Calculated properties

| Compound | Symmetry | System | Method | Mean atomic volume [A^3/atom] | expt. |
|---|---|---|---|---|---|
| ordered Mg<sub>0.25</sub>Cd<sub>0.25</sub>Zn<sub>0.5</sub>O | I-42m | - | vdW-DF3-opt2 | 13 | - |
| PbCu<sub>2</sub>Y | Fm-3m | - | PET-OMAD-S (machine-learned potential) | 18 | - |
| CdO (cadmium monoxide) | Fm-3m | -1.6% uniaxial strain parallel to [001] | r²SCAN-L | 13 | unstrained CdO (Fm-3m): volume 12.95 Å³/atom (diffraction) |
| hexagonal FeGe | P6/mmm | - | HSEsol | 15 | FeGe (P213): volume 12.89 Å³/atom (diffraction) |